Computed values

BeCdSnGeP4 (space group I-4) / r²SCAN / average volume per atom 21 Å3/atom
Heusler TiCo2Sn, (110) biaxial strain, ε = +1.5% / rSCAN / calculated energy band gap 0.0 eV
Pd5SnTe2 (palladium tin telluride) (space group I4/mmm), (001) biaxial strain, ε = -1% / rev-vdW-DF2 / average volume per atom 20 Å3/atom
Sn2S3Se, freestanding sheet / GGA-PBEsol / EA 5.3 eV
Pb3Te2Br2 (space group C2/m) / MS1 / ΔE_f -0.6 eV per atom
YSiGe (space group P-6m2), P-6m2-ordered, unlike-pair fraction 100% / r²SCAN / density of states within about 0.4 eV of the Fermi energy 0.508 states/eV per atom / energy difference ΔE with respect to the P6/mmm ordered configuration 6.389 meV per atom
ScP (scandium phosphide) (space group P-6m2) / GGA-PBEsol / average volume per atom 19 Å3/atom; vs expt.: ScP (Fm-3m): volume = 18.74 Å³/atom (diffraction)
K2CdZnF6 (space group Fm-3m) / HSE06 (remark: doubtful) / directionally averaged hole effective mass (harmonic mean) 1.009 m0
Sr3MgV2O9 (strontium magnesium vanadium oxide) (space group P-3m1) / r²SCAN / highest spin moment of any atom 0.000 μ_B
HfTiO4 (hafnium titanium oxide) (space group P-421m), (001) biaxial strain, ε = -1.6% / PET-MAD-S 1.6 (machine-learned potential) / total energy per atom referenced to zero strain 6.926 meV per atom / average in-plane normal stress (+ tensile, − compressive) -6.195 GPa
PbGe3 (lead germanide) (space group P-4m2), +1% biaxial (110) strain at constant perpendicular cell length / r²SCAN / avg. NN distance r_NN 2.577 angstrom / smallest first-neighbour distance of germanium 2.532 angstrom / longest Ge–X distance (X = first-shell neighbor) 2.712 angstrom
UCuAs2 (uranium copper arsenide) (space group P4/nmm) / AM05 / net magnetization 0.5 μB/atom; vs expt.: net moment = 0.318 μB/atom (by magnetic measurements, on a single crystal)
Ti4MoGa (space group P4/mcc) / r²SCAN / crystal density 5.843 g/cm^3 / avg. NN distance r_NN 2.651 angstrom / unit cell dimension a 6.313 angstrom / lattice parameter c 5.093 angstrom / average distance from the Ti site to its 15 nearest neighbors 3.071 angstrom
B2 TiRu (space group Pm-3m), [111] axis strained uniaxially by -1.5% / HSEsol / density of states within about 0.2 eV of the Fermi energy 0.159 states/eV per atom / ⟨v_F⟩ 9.192 10⁵ m/s / total energy per atom referenced to zero strain 3.406 meV per atom / uniaxial stress (+ tensile, − compressive) -4.894 GPa
UCoP2 (space group P4/nmm), +2% uniaxial strain along [001] / GGA-PBEsol / average volume per atom 15 Å3/atom
HgCd5S4Te2 (space group P3m1) / BEEF-vdW / ΔE_f -0.5 eV per atom
LiHfRhPb (space group F-43m) / LDA (VWN) (remark: doubtful) / conduction-band effective mass 2.44 m0
pyrite-type SiN2, [001] axis strained uniaxially by -1.2% / mBEEF / average volume per atom 7 Å3/atom
Mo3GeSi5 (space group I4mm), (110) biaxial strain, ε = +1% / GGA-PBEsol / average volume per atom 14 Å3/atom
tetragonal TlInTe2 (space group I4/mcm) / GGA-PBEsol / second-order elastic constant C33 62.33 GPa / second-order elastic constant C44 17.01 GPa / polycrystalline Poisson's ratio ν (Hill average) 0.256 / longitudinal acoustic velocity (polycrystalline average) 2.513 km s⁻¹ / polycrystalline shear wave velocity 1.440 km s⁻¹ / Debye temperature from elastic wave velocities 150.8 K; vs expt.: Debye temperature = 148 K (TlSe type)
LaNiRuGe2 (space group I-4m2) / MACE-MPA-0 (machine-learned potential) / ΔE_f -0.7 eV per atom
intermetallic MgPd5 (space group R32) / r²SCAN / crystal density 10.16 g/cm^3 / avg. NN distance r_NN 2.768 angstrom / unit cell dimension a 4.803 angstrom / lattice parameter c 13.66 angstrom / average distance from the Mg site to its 12 nearest neighbors 2.779 angstrom
Sc6AlGaO (space group P4/nmm) / OFR2 (remark: doubtful: it includes the strain energy of another functional's geometry) / energy difference ΔE with respect to the F-43m ordered configuration -0.209 meV per atom
hexagonal ZnSe, [1-100] axis strained uniaxially by -2.25% / optB88-vdW / average volume per atom 23 Å3/atom; vs expt.: unstrained ZnSe (P63mc): volume = 22.39 Å³/atom (diffraction)
Mn2Fe3Zn3 (space group Pmmm) / GGA-PBEsol / density of states within about 0.2 eV of the Fermi energy 0.770 states/eV per atom / spin polarization near the Fermi level -3.76 % / highest spin moment of any atom 2.668 μ_B
Sc2SbAs (space group R-3m) / GGA-PBEsol (remark: without LO-TO splitting) / highest Γ-point phonon frequency 255 cm⁻¹
intermetallic MgZr2Pt4Zn (space group R3m), R3m-ordered, unlike-pair fraction 25% / SevenNet-0 (machine-learned potential) / average volume per atom 18 Å3/atom
Ac2HfN2S2 (space group I4/mmm), [001] axis strained uniaxially by +3% / r²SCAN / conduction-band effective mass 0.42 m0
intermetallic FeCo3Ni2 (space group Cmmm) / LDA / calculated energy band gap 0.0 eV
intermetallic Sc3Mn2Pd (space group P4/mmm) / GGA-PBEsol / crystal density 5.953 g/cm^3 / avg. NN distance r_NN 2.750 angstrom / unit cell dimension a 3.248 angstrom / mean distance between the Sc site and its first-shell neighbors 2.938 angstrom
Mg2HgO3 (magnesium mercury oxide) (space group P2/m), lattice parameters set to Mg2CdO3 values / r²SCAN / onset of the high-absorption region (α ≥ 10/μm) 2.730 eV / reflectivity at 589 nm 17.23 % / index of refraction at 589 nm 2.407 / extinction coefficient at 589 nm 0.158 / index of refraction at 193 nm 1.771 / extinction coefficient at 193 nm 0.974
hcp Hf (space group P63/mmc) / r²SCAN / density of states within about 0.2 eV of the Fermi energy 0.669 states/eV per atom